Calculated properties

Formula & Symmetry & Method & Incompressibility [GPa] & observed \\
\hline
bismuth telluroiodide & No. 156 & r2SCAN+rVV10 & 21 & bulk modulus 20.5 GPa (third-order Birch-Murnaghan fit) \\